Simulation summary

When SrTiN2 in P4/nmm is calculated with HSE06, the calculated direct band gap is 1.99 eV, the crystallographic density Dx is 4.72 g/cm³ and the energy above the convex hull of competing phases is -147 meV per atom. Experiment gives it a band gap of 1.63 eV (polycrystal, optical absorption edge).

When IrI2Cl in C2/m is calculated with HSE06, the calculated direct band gap is 2.46 eV.